Simulation summary

r2SCAN predicts that copper zirconium oxide (Cu3ZrO5) [P-1, No. 2] has a heat of formation of -1.68 eV atom⁻¹.
r2SCAN gives strontium cobalt manganese nitride (SrCoMnN2) [P1, No. 1] a cell volume per atom of 13.9 Å3/atom.
r2SCAN gives SrSn intermetallic [Cmcm, No. 63] a cell volume per atom of 34.9 Å3/atom. Measurements on SrSn (Cmcm) find a volume of 34.25 Å³/atom (diffraction).
r²SCAN+rVV10 predicts that HoMnPS [P2_1/m, No. 11] (remark: 4f moments left out) has a net magnetic moment μ of 0.00 μB/atom.
r2SCAN gives YInN2 [R-3m] a net magnetic moment μ of 0.00 μB/atom.
r2SCAN gives ruthenium niobium oxide (RuNb2O5) [P2_1/m, No. 11] a net magnetic moment μ of 0.00 μB/atom.
r²SCAN+rVV10 predicts that ZnInPTe [Pmn21] has a cell volume per atom of 26.7 Å3/atom.
r2SCAN predicts that magnesium rhenium oxide (Mg6ReO8) [Fm-3m, No. 225] has a mass density of 5.00 g cm⁻³, an energy relative to the most stable decomposition products of 78 meV/atom and a cohesive energy of the solid of 5.33 eV atom⁻¹.
r2SCAN predicts that calcium iron oxide (Ca3FeO5) [P6_3/mmc, No. 194] (remark: the magnetic order is undecided) has a site magnetic moment (max.) of 2.88 μ_B and a volume magnetization μ0M of 0.00 T.
r2SCAN predicts that PmScSiO5 [P-1, No. 2] has a heat of formation of -3.57 eV atom⁻¹.
r2SCAN predicts that K2VO(SeO4)2 [Cc, No. 9] has a G of 28 GPa and a Young's modulus E of 70 GPa.
diffusion Monte Carlo on cohesion (with LDA's fixed nodes, against r²SCAN+rVV10) predicts that strontium phosphide (SrP) [P-62m, No. 189] has a cohesive energy correction ΔE_coh from diffusion quantum Monte Carlo of -0.34 eV atom⁻¹.